Simulation summary

When monoclinic CsAlSe2 [C2/c] is calculated with SOGGA, the electron effective mass is 0.26 electron masses.
When La2Au2CuPt3 [Cm] (+2.4% biaxial strain in the (001) plane, other dimensions held) is calculated with DFT-PBEsol, the energy relative to the unstrained cell is 17.18 meV/atom and the mean in-plane stress, positive in tension is 5.639 GPa.
We ran DFT-HSE06 on orthorhombic Tl2PdF3Br [Amm2] (+4.5% shear strain between [001] and [100]) and found that its mean distance to the nearest neighbour is 2.281 Å, its shortest distance from Pd to its first shell of neighbours is 1.968 Å and its longest distance from Pd to its first shell of neighbours is 2.016 Å.
We ran DFT-r2SCAN on orthorhombic Ba3SnO4 [Amm2] and found that its theoretical smallest direct gap is 2.768 eV.
We ran SevenNet-l3i5 (machine-learned potential) on CoNiPt2 [P-6m2] and found that its lowest optical phonon at the zone centre (negative if imaginary) is 37.00 cm⁻¹.
When cubic HfIrCuIn [F-43m] is calculated with DFT-r2SCAN, the formation energy is -0.51 eV per atom.
We ran vdW-DF on C5H5ClIN [P21/m] and found that its theoretical smallest direct gap is 1.875 eV.
We ran DFT-r2SCAN on Li2Cd2PSb [R3m] and found that its elastic constant C44 is 29.92 GPa, its Poisson's ratio (Hill average) is 0.244, its longitudinal speed of sound in a polycrystal is 4.251 km/s, its transverse speed of sound in a polycrystal is 2.472 km/s and its elastic Debye temperature is 292.4 K.
We ran DFT-HSE06 on tetragonal BFO (+2.4% uniaxial strain along [110]) and found that its largest spin moment on one atom is 4.086 μB. Experimentally, unstrained BiFeO3 (R3c) has an ordered moment of 3.75 μB (for Fe).
We ran PET-OMat-S (machine-learned potential) on tetragonal Ca2FeIr4Ge3 [P-4m2] (remark: without LO-TO splitting) and found that its highest zone-center phonon is 273 cm⁻¹.
When Cu2GeS3 [Imm2] is calculated with r2SCAN-L, the density of states within about 0.2 eV of the Fermi level is 0.078 states/eV per atom.
When SrLi2O2 [I41/amd] is calculated with DFT-r2SCAN, the volume is 13.7 Å³ per atom.
When alpha-MnMoO4-type CrVO4 [C2/m] is calculated with DFT-PBEsol, the largest spin moment on one atom is 2.602 μB. Experiment gives CrVO4 (Cmcm) an ordered moment of 2.1 μB (powder, for Cr, 4.2 K, low-resolution neutron diffraction).
When Pt2FeCo [Imm2] is calculated with DFT-HSE06, the density of states within about 0.2 eV of the Fermi level is 0.418 states/eV per atom, the spin polarisation near the Fermi level is -39.01 % and the largest spin moment on one atom is 3.449 μB.
We ran rev-vdW-DF2 on monoclinic CaSnCl4 [C2/m] and found that its electron effective mass is 0.86 electron masses.
When tetragonal Cu4Ag [I4/m] is calculated with SOGGA, the theoretical band gap is 0.00 eV.